Simulation summary

Au3AgIn (space group P3m1, No. 156)
functional: PET-MAD-S 1.6 (machine-learned potential)
remark: without LO-TO splitting
maximum zone-center phonon frequency (no LO-TO splitting): 146 cm⁻¹

Mg4GaBi (space group R-3m), (11-20) surface, 4.7 Å film
functional: DFT-PBE
remark: doubtful: it includes the strain energy of another functional's geometry
E_surf: 0.56 J m⁻²

zirconium germanate (ZrGeO4) (space group I41/a, No. 88), (001) face, film 5.3 angstroms in thickness
functional: optB88-vdW
electron affinity (EA): 3.87 eV

SnGeSb2Se5 (space group Cm, No. 8)
functional: MACE-MPA-0 (machine-learned potential)
formation enthalpy: -0.26 eV atom⁻¹

InGaS3 (space group C2/m, No. 12), (001) face, film 14.0 angstroms in thickness
functional: r2SCAN+rVV10
VBM depth below vacuum: 5.86 eV

Ag2O, (111) film, about 8 Å thick, with Se for the outermost O
functional: HSE06@PBE
calculated minimum direct band gap: 2.147 eV

Hf4CrN5 (space group I4/m)
functional: DFT-PBEsol
length of lattice vector a: 6.988 Å
cell length c: 4.456 Å

Rb3KH2F2 (space group I4/mmm, No. 139), neutral Rb monovacancy (next to 4 F and 2 H), 32 atoms per supercell
functional: revPBE+D3(BJ)
remark: doubtful: the moment doesn't fit the electron count, so bands are partly filled on this k-mesh
total spin magnetic moment of the cell: 0.790 μB
maximum site-projected spin moment: 0.173 μB

Hf2ZrSe6 (space group P-3m1, No. 164), In substitutional on Zr, sublattice concentration 1/4
functional: optB88-vdW
calculated electronic gap between occupied and empty levels: 0.000 eV

theta-Al2O3 (space group C2/m), (100) surface, 11.5 Å film
functional: hybrid DFT (HSE06)
calculated band-gap energy: 6.10 eV
measured: bulk Al2O3 (θ, C2/m): band gap 7.4 eV

low cristobalite (silica), (001) face, film 7.0 angstroms in thickness
functional: PET-OMat-S (machine-learned potential)
E_surf: 1.90 J m⁻²
measured: SiO2 (phase not stated): mean surface energy 0.307 J/m² (silica)

InGa2N3 (space group P3m1), Mg substituting for Ga (site 2 of 4), 8.33% Mg
functional: DFT-PBEsol
remark: doubtful: the moment doesn't fit the electron count, so bands are partly filled on this k-mesh
total spin magnetic moment of the cell: 0.596 μB
maximum site-projected spin moment: 0.036 μB

wurtzite silicon carbide, N substitutional on C, sublattice concentration 1/18
functional: DFT-PBEsol
length of lattice vector a: 3.079 Å
cell length c: 5.026 Å
mean dopant-site bond length (CN = 4): 1.908 Å
relative variation of the volume per atom: -0.405 %

HfZrCN (space group P4/mmm, No. 123)
functional: SevenNet-0 (machine-learned potential)
remark: without LO-TO splitting
maximum zone-center phonon frequency (no LO-TO splitting): 507 cm⁻¹

moncheite (platinum ditelluride), (10-10) face, film 14.0 angstroms in thickness
functional: DFT-PBE
vacuum work function: 4.79 eV
measured: PtTe2 (1T, P-3m1): work function 4.65 eV (single crystal, (001) face, ultraviolet photoelectron spectroscopy)

W2SSe3 (space group P3m1, No. 156), neutral Se monovacancy (site 1 of 3), vs. pure elements, 24 atoms/cell
functional: DFT (LDA)
remark: doubtful: it includes the strain energy of another functional's geometry
formation energy: 3.14 eV

bcc chromium, (001) face, film 7.0 angstroms in thickness
functional: rev-vdW-DF2
remark: doubtful
E_surf: 4.04 J m⁻²
measured: Cr (bcc, Im-3m): mean surface energy 2.2 J/m²

chalcopyrite copper aluminum disulfide (space group I-42d, No. 122), (110) face, film 7.5 angstroms in thickness
functional: DFT-PBE
VBM depth below vacuum: 5.53 eV

indium bismuthide (InBi) (space group P4/nmm, No. 129), (100) face, film 12.2 angstroms in thickness
functional: DFT-PBE
remark: doubtful
near-Fermi-level density of states (DOS, window half-width ≈ 0.2 eV): 0.503 states/eV per atom

Zr2SSe3 (space group Cm, No. 8), 2D slab, 3L
functional: rev-vdW-DF2
remark: doubtful
VBM depth below vacuum: 5.80 eV

Cu3TaSeS3 (space group R3m)
functional: DFT-PBEsol
cell volume per atom: 20.5 Å3/atom

Bi2GeO5 (space group Cmc21, No. 36), neutral F interstitial defect, vs. pure elements, 32 atoms/cell
functional: DFT-PBEsol
formation energy: -0.91 eV

Hf3Zr4N7 (space group P-1, No. 2), F substitutional on N (next to 6 Zr), sublattice concentration 1/14
functional: r2SCAN+D3(BJ)-ATM
remark: doubtful: it includes the strain energy of another functional's geometry
ΔE_sub: 0.60 eV

Nb2AsN (space group Pc, No. 7)
functional: DFT (r2SCAN)
formation enthalpy: -0.68 eV atom⁻¹

strontium cerate (SrCeO3) (space group P3m1, No. 156)
functional: DFT-PBE
remark: doubtful
minimum interatomic distance: 2.146 Å

FeNiSi4 (space group R-3m, No. 166), (11-20) face, film 7.6 angstroms in thickness
functional: DFT (LDA)
remark: doubtful
near-Fermi-level density of states (DOS, window half-width ≈ 0.2 eV): 0.613 states/eV per atom

cadmium oxide (CdO) (space group Fm-3m, No. 225), (001) face, film 14.1 angstroms in thickness
functional: DFT-PBEsol
remark: doubtful
vacuum work function: 4.94 eV

AlIn3Ga2As6 (space group P1, No. 1)
functional: DFT-PBEsol
cell volume per atom: 25.3 Å3/atom

GaAl5Sb6 (space group Pm, No. 6), neutral Sb monovacancy (site 6 of 6), 24 atoms per supercell
functional: DFT-PBEsol
mean radial shift ⟨Δr⟩ of the defect's first neighbours (negative if inward): -0.256 Å
maximum host-atom displacement: 0.832 Å

WSi2, (001) film, about 8 Å thick, with Ge for the outermost Si
functional: DFT (r2SCAN)
near-Fermi-level density of states (DOS, window half-width ≈ 0.2 eV): 0.523 states/eV per atom

Zr4Pd2O (space group Fd-3m, No. 227), neutral H interstitial defect, 28 atoms per supercell
functional: DFT-PBEsol
maximum host-atom displacement: 0.048 Å

thortveitite-type indium germanate, (110) face, film 5.3 angstroms in thickness
functional: DFT-PBE
mean nearest-neighbour (NN) spacing: 1.844 Å
z_max − z_min of the slab's atomic positions: 4.481 Å
minimum interatomic distance: 1.767 Å